| crystal | symmetry | system | expt. | functional | result |
|---|---|---|---|---|---|
| Ga₄SSe₂Te | P3m1 | - | - | PET-OMat-S+D3(BJ) (machine-learned potential) | arithmetic mean of the Voigt and Reuss shear moduli 17.59 GPa; VRH Young's modulus 44.25 GPa; elastic stiffness constant C11 85.59 GPa; elastic stiffness constant C12 22.88 GPa; elastic stiffness constant C13 10.13 GPa; elastic stiffness constant C33 40.02 GPa |
| 8H-SZn | P6₃mc | +0.75% uniaxial strain parallel to [0001] | unstrained SZn (8-layer polytype, P63mc): volume 19.71 Å³/atom (diffraction) | SevenNet-0 (machine-learned potential) | atomic volume 20 Å³/atom |
| HfSe₈Si₂Zr | C222 | - | - | DFT (PBEsol) | atomic volume 26 Å³/atom |
| InN₆Sc₄Y | C2/m | - | - | HSE06 hybrid DFT | computed smallest direct gap 2.537 eV |
| Cs2CuAsBr6 | Fm-3m | - | - | rSCAN | computed energy gap 0.4 eV |
| β-GaN | - | +2% (110) biaxial strain | unstrained GaN (zincblende, F-43m): band gap 3.3 eV (low temperature) | GW (G₀W₀@PBEsol) | computed smallest direct gap 2.508 eV |
| Ba₂S₆TiV | P3̄m1 | -1% (0001) biaxial strain | - | DFT (PBE) | largest on-site spin moment 0.271 Bohr magnetons; E_strained − E_unstrained 1.643 meV atom⁻¹; mean biaxial stress (tension positive) -1.097 GPa |
| SrLa | Cmmm | - | - | DFT (PBEsol) | atomic volume 41 Å³/atom |
| WMoO6 | P4/n | -0.75% uniaxial strain along [100] | - | vdW-DF-cx | atomic volume 13 Å³/atom |
| Mo₃Ta₂W | Amm2 | - | - | r2SCAN meta-GGA | density of electronic states g(E) within roughly 0.2 eV on either side of the Fermi level 0.478 states/eV per atom |
| KNaCl2 | P-3m1 | +0.75% biaxial strain in the (0001) plane | - | TASK | m_e* 0.49 mₑ |
| Al₄SSeTe₂ | P3m1 | +1.6% biaxial strain in (0001), no Poisson relaxation | - | PET-OMat-S+D3(BJ) (machine-learned potential) | E_strained − E_unstrained 4.297 meV atom⁻¹; mean biaxial stress (tension positive) 1.580 GPa |